crystal	symmetry	system	method	remark	cell volume per atom [Å³/atom]	experiment
Rb2InLaS4	P2/m	-	DFT-PBEsol	-	27.4	-
lithium hydride	R3m	-1.5% biaxial strain parallel to (0001)	DFT-PBEsol	-	7.8	unstrained LiH (Fm-3m): volume 8.45 Å³/atom (diffraction)
V5WC3	P3m1	-	r2SCAN+SOC	-	11.1	-
Ni3TeO6-type ScSbMn2O6	-	-	PET-OMat-S (machine-learned potential)	not the ground state	12.0	-